crystal	space group	functional	result	lab value
HfZr4N5	Immm	GGA-PBEsol	density 8.703 g/cm³; mean distance to the nearest neighbour 2.260 Å; lattice constant a 3.207 Å; lattice constant b 4.539 Å; lattice constant c 16.08 Å; mean distance from the Zr site to its 6 nearest neighbours 2.276 Å	-
β-InSe	-	PBE+D3(BJ)	density 5.448 g/cm³; mean distance to the nearest neighbour 2.661 Å; lattice constant a 4.033 Å; lattice constant c 16.77 Å; shortest distance from In to another atom 2.661 Å	density = 5.55 g/cm³ (hexagonal), a = 4, c = 16.62 Å (β, exfoliated flakes, X-ray diffraction)
hexagonal SnZnAl2O6	No. 187	GGA-PBEsol	density 5.006 g/cm³; mean distance to the nearest neighbour 1.950 Å; lattice constant a 3.289 Å; lattice constant c 11.83 Å; mean distance from the Al site to its 3 nearest neighbours 1.972 Å	-
trigonal VTa2N3	No. 143	r²SCAN	density 11.66 g/cm³; mean distance to the nearest neighbour 2.028 Å; lattice constant a 5.124 Å; lattice constant c 5.697 Å; mean distance from the V site to its first shell of neighbours 2.056 Å	-
VWGeSi3	Amm2	GGA-PBEsol	density 8.059 g/cm³; mean distance to the nearest neighbour 2.580 Å; lattice constant a 4.525 Å; lattice constant b 4.524 Å; lattice constant c 7.885 Å; mean distance from the V site to its 10 nearest neighbours 2.610 Å	-
orthorhombic SnPb2S4	No. 40	GGA-PBE	density 5.680 g/cm³; mean distance to the nearest neighbour 2.568 Å; lattice constant a 9.931 Å; lattice constant b 10.46 Å; lattice constant c 7.447 Å; mean distance from the Pb site to its first shell of neighbours 3.010 Å	-
Sc2CoNiO6	P4mm	GGA-PBEsol	density 4.789 g/cm³; mean distance to the nearest neighbour 1.892 Å; lattice constant a 3.515 Å; lattice constant c 8.518 Å; mean distance from the Sc site to its first shell of neighbours 2.278 Å	-
MgZn2Se3	P3m1	GGA-PBEsol	density 4.591 g/cm³; mean distance to the nearest neighbour 2.460 Å; lattice constant a 4.050 Å; lattice constant c 9.980 Å; mean distance from the Se site to its 4 nearest neighbours 2.486 Å	-
cubic AlCuAgPt	No. 216	GGA-PBEsol	density 11.29 g/cm³; mean distance to the nearest neighbour 2.659 Å; lattice constant a 6.140 Å; mean distance from the Pt site to its 8 nearest neighbours 2.659 Å	-
monoclinic CrMoO6	No. 6	PBE+D3(BJ)	density 3.421 g/cm³; mean distance to the nearest neighbour 1.671 Å; lattice constant b 6.168 Å; lattice constant c 4.937 Å; β of the conventional cell 113.6 °; mean distance from the Mo site to its 4 nearest neighbours 1.797 Å	-
Ag2GeO3	Cmc21	GGA-PBEsol	density 6.662 g/cm³; mean distance to the nearest neighbour 1.923 Å; lattice constant a 9.658 Å; lattice constant b 6.727 Å; lattice constant c 5.162 Å; mean distance from the Ag site to its 5 nearest neighbours 2.476 Å	-
orthorhombic ordered HgS0.5Se0.5	No. 26	GGA-PBEsol	density 7.806 g/cm³; mean distance to the nearest neighbour 2.580 Å	-
cubic Al2Y	No. 227	r²SCAN	density 3.923 g/cm³; mean distance to the nearest neighbour 2.935 Å; lattice constant a 7.850 Å; mean distance from the Y site to its 16 nearest neighbours 3.291 Å	density = 3.933 g/cm³ (X-ray density), a = 7.863 Å (powder XRD)
PbC7	P-6m2	PBE+D3(BJ)	density 4.673 g/cm³; mean distance to the nearest neighbour 1.719 Å; lattice constant a 2.977 Å; lattice constant c 13.49 Å; mean distance from the Pb site to its 3 nearest neighbours 1.719 Å	-
rhombohedral LuY3O6	No. 146	GGA-PBE	density 6.160 g/cm³; mean distance to the nearest neighbour 2.224 Å; lattice constant a 5.764 Å; lattice constant c 15.11 Å; mean distance from the Lu site to its 6 nearest neighbours 2.265 Å	-
rhombohedral SnCdPSb	No. 160	GGA-PBEsol	density 5.322 g/cm³; mean distance to the nearest neighbour 2.623 Å; lattice constant a 4.376 Å; lattice constant c 21.67 Å; mean distance from the Sn site to its 4 nearest neighbours 2.702 Å	-